First-principles data

Crystal; Space group; Case; Functional; Remark; Result; experiment
Fe2Rh8Zn2Sn3Pb; I4/mmm; -; r2SCAN meta-GGA; -; calculated VBM–CBM gap 0.00 eV; -
InGa2AlS6; C2/c; (001) face, 6.2 Å film; DFT-LDA; doubtful: it includes the strain energy of another functional's geometry; γ_surf 0.48 J m⁻²; -
YPd6Ga4; P-6m2; mercury substituting for gallium (9-fold site), 1 in 12; AM05; doubtful: it includes the strain energy of another functional's geometry; ΔE_sub 2.20 eV; -
Ir2Pt; I4/mmm; (100) face, 5.5 Å film; MS-B86bl; -; calculated VBM–CBM gap 0.00 eV; -
Ir3Rh3TiAl; Fmmm; -; r2SCAN meta-GGA; -; "crystal density 14.24 g/cm³; mean nearest-neighbour (NN) spacing 2.671 Å; a-axis length 7.650 Å; unit cell dimension b 7.653 Å; c 15.29 Å; avg. distance from Al to its 12 NNs 2.700 Å"; -
Nb3S4; P-3m1; -; r²SCAN+D3(BJ); -; density of states within about 0.2 eV of the Fermi energy 0.308 states/eV per atom; -
La3HfBi5; P63/mcm; -; HSE06 hybrid DFT; -; density of states within about 0.4 eV of the Fermi energy 0.284 states/eV per atom; -
orthorhombic molybdenum trioxide; -; germanium substituting for oxygen (site 1 of 3), 8.33% Ge; HSE06 hybrid DFT; doubtful; "calculated largest energy gap near the Fermi level 1.335 eV; net spin magnetisation per cell 0.125 μ_B; largest atomic spin magnetic moment 0.097 μ_B"; undoped MoO3 (orthorhombic layered, Pnma): band gap = 3.0 eV
CdZn5O6; Pm; -; M08-HX; -; "calculated largest energy gap near the Fermi level 5.250 eV; calculated energy separation between the highest filled and lowest empty states 5.250 eV"; -
In3Al2P4As; Imm2; -; r²SCAN+SOC; -; conduction-band effective mass 0.16 mₑ; -
HfMoSi; Pnma; neutral Mo vacancy, 24-atom cell, from the pure elements; DFT (PBEsol); -; defect formation energy 2.57 eV; -
Ag4HgGe2S7; Cc; Bi substituting for S (site 2 of 7), 1 in 14; M05-2X; doubtful: a missing or small moment may come from starting with too little spin, or none; "calculated largest energy gap near the Fermi level 0.742 eV; calculated energy separation between the highest filled and lowest empty states 0.000 eV; net spin magnetisation per cell 0.000 μ_B; largest atomic spin magnetic moment 0.000 μ_B"; -
YSc2N; R-3m; -; SevenNet-0 (machine-learned potential); without LO-TO splitting; top zone-centre optical mode 449 cm^-1; -
Hf2NbTe2; I4/mmm; 2D sheet, 1 layer; rev-vdW-DF2; doubtful; density of states within about 0.2 eV of the Fermi energy 0.531 states/eV per atom; -
Y2Mn3FeSi4; P-4m2; -; HSE06 hybrid DFT; -; "density of states within about 0.4 eV of the Fermi energy 0.292 states/eV per atom; spin polarization P close to the Fermi level -28.27 %; largest atomic spin magnetic moment 4.057 μ_B"; -
MgZr3; P4/mmm; Nb substituting for Zr (next to 12 Zr), 1 in 27; r2SCAN meta-GGA; -; density of states within about 0.4 eV of the Fermi energy 0.934 states/eV per atom; -
TiGaAl; I41/amd; (001) face, 12.0 Å film; HSE06 hybrid DFT; -; density of states within about 0.2 eV of the Fermi energy 0.320 states/eV per atom; -
tetradymite-type Bi2Se2Te; -; erbium substituting for bismuth, 1 in 14; rVV10; -; "net spin magnetisation per cell 2.99 μ_B; largest atomic spin magnetic moment 2.703 μ_B"; -
Fe2Ni5; R-3m; gold substituting for nickel (next to 12 Ni), 20% Au; PBEsol+DMFT; -; "largest long-lived d-shell local moment in the paramagnetic state 2.204 μ_B; largest instantaneous d-shell magnetic moment 2.569 μ_B"; -
V3Fe2; P4/mmm; (110) surface, 4.1 Å film; SevenNet-0 (machine-learned potential); -; γ_surf 2.49 J m⁻²; -
M-type GdTaO4; C2/c; -; TASK; -; "calculated largest energy gap near the Fermi level 5.086 eV; calculated energy separation between the highest filled and lowest empty states 5.086 eV"; -
CPb3; Pmmn; -; OFR2; doubtful: it includes the strain energy of another functional's geometry; formation energy 0.77 eV atom⁻¹; -
CsCl2; I4/mmm; neutral argon in an interstitial position, 30-atom cell, Cl-rich; r2SCAN meta-GGA; -; defect formation energy 0.16 eV; -
gallium dibromide; -; (001)-oriented film, about 10 Å thick, with I for the outermost Br; HSE06 hybrid DFT; -; calculated direct gap E_g,dir 3.702 eV; -